{"formula": "molybdenum dinitride", "sg": "P6̄m2, no. 187", "case": "-3% (0001) biaxial strain", "xc": "DFT (r2SCAN)", "a-axis lattice constant [Å]": 2.822, "c [Å]": 3.928, "mass density [g/cm³]": 7.598, "⟨dNN⟩ [Å]": 1.612, "minimum first-shell distance around Mo [Å]": 2.067, "maximum distance from Mo to its first-shell neighbors [Å]": 2.067}
{"formula": "Ba1 Fe1 P2 Rh1", "sg": "I4̄m2, no. 119", "case": "+0.5% strain applied along the [001] axis", "xc": "DFT (r2SCAN)", "a-axis lattice constant [Å]": 3.871, "c [Å]": 12.65, "mass density [g/cm³]": 6.271, "⟨dNN⟩ [Å]": 2.490, "minimum first-shell distance around Ba [Å]": 3.379, "maximum distance from Ba to its first-shell neighbors [Å]": 4.346}
{"formula": "sodium tetraselenoantimonate", "sg": "I4̄2m, no. 121", "xc": "DFT (r2SCAN)", "a-axis lattice constant [Å]": 6.643, "mass density [g/cm³]": 3.204, "⟨dNN⟩ [Å]": 2.638}
{"formula": "LaInO3", "sg": "P63/mmc", "case": "-2.4% biaxial strain in the (0001) plane", "xc": "hybrid DFT (HSE06)", "a-axis lattice constant [Å]": 3.731, "c [Å]": 12.68, "mass density [g/cm³]": 6.557, "⟨dNN⟩ [Å]": 2.172, "minimum first-shell distance around In [Å]": 2.099, "maximum distance from In to its first-shell neighbors [Å]": 2.154}
{"formula": "rock salt yttrium monosulphide", "sg": "Fm3̄m, no. 225", "xc": "DFT (PBEsol)", "a-axis lattice constant [Å]": 5.458, "mass density [g/cm³]": 4.942, "⟨dNN⟩ [Å]": 2.729, "average distance between Y and its 6 nearest neighbours [Å]": 2.729, "experiment": "a = 5.487 Å (diffraction), density 4.95 g/cm³"}
{"formula": "CdGe2I6", "sg": "C2/m", "xc": "r2SCAN+rVV10", "a-axis lattice constant [Å]": 18.45, "unit-cell edge length b [Å]": 4.232, "c [Å]": 8.480, "mass density [g/cm³]": 5.259, "⟨dNN⟩ [Å]": 2.989, "conventional unit cell angle β [°]": 103.5}
{"formula": "Cd4SSeTe2", "sg": "R3m", "xc": "DFT (r2SCAN)", "a-axis lattice constant [Å]": 4.441, "c [Å]": 43.57, "mass density [g/cm³]": 5.462, "⟨dNN⟩ [Å]": 2.677}
{"formula": "N2 Sr1 Ti1", "sg": "P4/nmm, no. 129", "xc": "DFT (r2SCAN)", "a-axis lattice constant [Å]": 3.884, "c [Å]": 7.719, "mass density [g/cm³]": 4.663, "⟨dNN⟩ [Å]": 2.081, "experiment": "a = 3.88, c = 7.699 Å (powder X-ray diffraction)"}
{"formula": "Sn5Ge4Si3", "sg": "P3m1", "xc": "DFT (r2SCAN)", "a-axis lattice constant [Å]": 4.211, "c [Å]": 21.05, "mass density [g/cm³]": 4.974, "⟨dNN⟩ [Å]": 2.561}
{"formula": "Au1 Fr1 S1", "sg": "Cmcm, no. 63", "xc": "DFT (r2SCAN)", "a-axis lattice constant [Å]": 7.211, "unit-cell edge length b [Å]": 8.666, "c [Å]": 6.883, "mass density [g/cm³]": 6.981, "⟨dNN⟩ [Å]": 2.758, "average distance between S and its 2 nearest neighbours [Å]": 2.321}
{"formula": "Ga5AlN2P4", "sg": "P3m1", "case": "-0.8% biaxial strain in the (11-20) plane", "xc": "DFT (r2SCAN)", "a-axis lattice constant [Å]": 3.633, "c [Å]": 17.77, "mass density [g/cm³]": 4.283, "⟨dNN⟩ [Å]": 2.153, "minimum first-shell distance around P [Å]": 2.278, "maximum distance from P to its first-shell neighbors [Å]": 2.344}
{"formula": "Al5 Hf1 Ni1", "sg": "P4/mmm, no. 123", "xc": "DFT (r2SCAN)", "a-axis lattice constant [Å]": 4.098, "c [Å]": 6.634, "mass density [g/cm³]": 5.546, "⟨dNN⟩ [Å]": 2.558}
{"formula": "Al2 Ga1 P2 Sb1", "sg": "I4̄m2, no. 119", "case": "under an applied pressure of 2 GPa", "xc": "DFT (r2SCAN)", "a-axis lattice constant [Å]": 3.992, "c [Å]": 17.00, "mass density [g/cm³]": 3.768, "⟨dNN⟩ [Å]": 2.416, "minimum first-shell distance around Al [Å]": 2.380, "maximum distance from Al to its first-shell neighbors [Å]": 2.585}
{"formula": "tetragonal zirconium oxide", "xc": "DFT (r2SCAN)", "a-axis lattice constant [Å]": 3.603, "c [Å]": 5.225, "mass density [g/cm³]": 6.032, "⟨dNN⟩ [Å]": 2.077, "minimum first-shell distance around O [Å]": 2.077, "maximum distance from O to its first-shell neighbors [Å]": 2.077, "experiment": "a = 3.599, c = 5.159 Å (powder X-ray diffraction), density 6.1 g/cm³ (tetragonal, high-temperature form)"}
{"formula": "In2 Mg1", "sg": "P6̄2m, no. 189", "xc": "DFT (r2SCAN)", "a-axis lattice constant [Å]": 5.712, "c [Å]": 5.178, "mass density [g/cm³]": 5.765, "⟨dNN⟩ [Å]": 3.206}
{"formula": "As2 Ca1 Rb2 Sr1", "sg": "P4̄m2, no. 115", "xc": "DFT (r2SCAN)", "a-axis lattice constant [Å]": 5.299, "c [Å]": 7.980, "mass density [g/cm³]": 3.323, "⟨dNN⟩ [Å]": 3.187, "mean nearest-neighbour (NN) separation for rubidium [Å]": 3.467}
{"formula": "As3 B7 P2 Sb2", "sg": "R3m, no. 160", "case": "+3.6% (112̄0) biaxial strain", "xc": "DFT (r2SCAN)", "a-axis lattice constant [Å]": 3.519, "c [Å]": 61.11, "mass density [g/cm³]": 4.710, "⟨dNN⟩ [Å]": 2.087, "minimum first-shell distance around Sb [Å]": 2.190, "maximum distance from Sb to its first-shell neighbors [Å]": 2.380}
{"formula": "CrB-type yttrium monosilicide", "sg": "Cmcm, no. 63", "case": "+1.5% (100) biaxial strain", "xc": "DFT (r2SCAN)", "a-axis lattice constant [Å]": 4.248, "unit-cell edge length b [Å]": 10.72, "c [Å]": 3.896, "mass density [g/cm³]": 4.379, "⟨dNN⟩ [Å]": 2.747, "minimum first-shell distance around Si [Å]": 2.529, "experiment": "YSi (orthorhombic Cmcm): a = 4.26, b = 10.53, c = 3.83 Å (300 K, powder XRD, on the paper's own axes); unstrained YSi (BCr type, Cmcm): density 4.54 g/cm³"}
{"formula": "O6 Sc2 Sn1 Zn1", "sg": "R3, no. 146", "xc": "DFT (r2SCAN)", "a-axis lattice constant [Å]": 5.305, "c [Å]": 14.27, "mass density [g/cm³]": 5.300, "⟨dNN⟩ [Å]": 2.035}
{"formula": "Al1 As1 Ga2 P2", "sg": "P3̄m1, no. 164", "case": "under an applied pressure of 4.5 GPa", "xc": "DFT (PBEsol)", "a-axis lattice constant [Å]": 3.548, "c [Å]": 8.986, "mass density [g/cm³]": 5.141, "⟨dNN⟩ [Å]": 2.512, "minimum first-shell distance around Ga [Å]": 2.485, "maximum distance from Ga to its first-shell neighbors [Å]": 2.632}
{"formula": "HfZrSnSe6", "sg": "P312", "case": "-0.5% biaxial strain in the (0001) plane", "xc": "r2SCAN+D3(BJ)", "a-axis lattice constant [Å]": 6.543, "c [Å]": 6.275, "mass density [g/cm³]": 6.155, "⟨dNN⟩ [Å]": 2.679, "minimum first-shell distance around Zr [Å]": 2.696, "maximum distance from Zr to its first-shell neighbors [Å]": 2.696}
{"formula": "Ge2 Si3 Sn5", "sg": "R3m, no. 160", "xc": "DFT (PBEsol)", "a-axis lattice constant [Å]": 4.240, "c [Å]": 53.17, "mass density [g/cm³]": 4.954, "⟨dNN⟩ [Å]": 2.573}
{"formula": "α-Bi2SeO5", "sg": "Aem2", "xc": "r2SCAN+D3(BJ)", "a-axis lattice constant [Å]": 11.36, "unit-cell edge length b [Å]": 16.27, "c [Å]": 5.480, "mass density [g/cm³]": 7.567, "⟨dNN⟩ [Å]": 1.928, "minimum first-shell distance around Bi [Å]": 2.057, "experiment": "a = 11.425, b = 16.244, c = 5.487 Å (293 K, diffraction, on the paper's own axes)"}
{"formula": "Zr2Si", "sg": "I4/mcm", "xc": "DFT (r2SCAN)", "a-axis lattice constant [Å]": 6.628, "c [Å]": 5.299, "mass density [g/cm³]": 6.007, "⟨dNN⟩ [Å]": 2.768, "minimum first-shell distance around Si [Å]": 2.649, "maximum distance from Si to its first-shell neighbors [Å]": 2.828, "experiment": "a = 6.609, c = 5.298 Å (C16), density 5.99 g/cm³ (tetragonal, theoretical density)"}
{"formula": "Al3 As1 N1 P1", "sg": "P3m1, no. 156", "case": "under an applied pressure of 4 GPa", "xc": "DFT (r2SCAN)", "a-axis lattice constant [Å]": 3.610, "c [Å]": 8.993, "mass density [g/cm³]": 3.285, "⟨dNN⟩ [Å]": 2.125, "minimum first-shell distance around P [Å]": 2.269, "maximum distance from P to its first-shell neighbors [Å]": 2.318}
{"formula": "germanium(IV) sulfide", "sg": "P4₂/nmc, no. 137", "xc": "r2SCAN+D3(BJ)", "a-axis lattice constant [Å]": 3.472, "c [Å]": 10.99, "mass density [g/cm³]": 3.426, "⟨dNN⟩ [Å]": 2.233, "experiment": "a = 3.469, c = 10.975 Å (powder, Rietveld refinement); GeS2 (orthorhombic, Fdd2): density 2.94 g/cm³ (single crystal)"}
{"formula": "Cd2 Hg1 S2 Se1", "sg": "Cm, no. 8", "xc": "hybrid DFT (HSE06)", "a-axis lattice constant [Å]": 4.233, "unit-cell edge length b [Å]": 5.976, "c [Å]": 7.328, "mass density [g/cm³]": 5.879, "⟨dNN⟩ [Å]": 2.568, "average distance between Se and its 4 nearest neighbours [Å]": 2.654}
{"formula": "lithium hydroselenide", "sg": "Cc, no. 9", "xc": "hybrid DFT (HSE06)", "a-axis lattice constant [Å]": 5.869, "unit-cell edge length b [Å]": 5.870, "c [Å]": 6.393, "mass density [g/cm³]": 2.625, "⟨dNN⟩ [Å]": 1.848, "conventional unit cell angle β [°]": 93.26}
{"formula": "fcc Ca", "sg": "Fm-3m", "case": "+1.5% uniaxial strain along [111]", "xc": "DFT (r2SCAN)", "a-axis lattice constant [Å]": 5.587, "mass density [g/cm³]": 1.527, "⟨dNN⟩ [Å]": 3.928, "minimum first-shell distance around Ca [Å]": 3.928, "maximum distance from Ca to its first-shell neighbors [Å]": 3.973, "mean strain normal to the load axis [%]": -0.206, "experiment": "unstrained Ca (Fm-3m): a = 5.58 Å; unstrained Ca (fc cubic, Fm-3m): density 1.55 g/cm³ (293 K)"}
{"formula": "Al3 As2 In1 N2", "sg": "Cm, no. 8", "xc": "DFT (r2SCAN)", "a-axis lattice constant [Å]": 13.38, "unit-cell edge length b [Å]": 3.566, "c [Å]": 6.350, "mass density [g/cm³]": 4.613, "⟨dNN⟩ [Å]": 2.126, "conventional unit cell angle β [°]": 117.4}
{"formula": "Mn1 Ni2 Pt1", "sg": "C2/m, no. 12", "xc": "DFT (r2SCAN)", "a-axis lattice constant [Å]": 5.223, "unit-cell edge length b [Å]": 5.225, "c [Å]": 3.681, "mass density [g/cm³]": 12.15, "⟨dNN⟩ [Å]": 2.607, "average distance between Pt and its 12 nearest neighbours [Å]": 2.609}
{"formula": "Mg2 S1 Te3 Zn2", "sg": "Pmm2, no. 25", "case": "+1% strain applied along the [100] axis", "xc": "DFT (r2SCAN)", "a-axis lattice constant [Å]": 4.330, "unit-cell edge length b [Å]": 8.693, "c [Å]": 6.052, "mass density [g/cm³]": 4.332, "⟨dNN⟩ [Å]": 2.552, "minimum first-shell distance around S [Å]": 2.455}